Simulation summary

With CAM-B3LYP+SOC, we obtain for Al<sub>4</sub>AsSb<sub>3</sub> in I-42m, no. 121 a mean atomic volume of 28 A^3/atom.
With optPBE-vdW, we obtain for gamma-germanium selenide a mean atomic volume of 26 A^3/atom. When GeSe (Pnma) is measured, the volume is 22.91 Å³/atom (diffraction).
With HISS, we obtain for V4AuCuC2 in P-6m2 a computed band gap E<sub>g</sub> of 0.0 eV.
With vdW-DF-cx, we obtain for SSe<sub>4</sub>Zn<sub>5</sub> in I-4, no. 82 a harmonic average of the effective mass of holes over crystal directions of 0.264 m_0.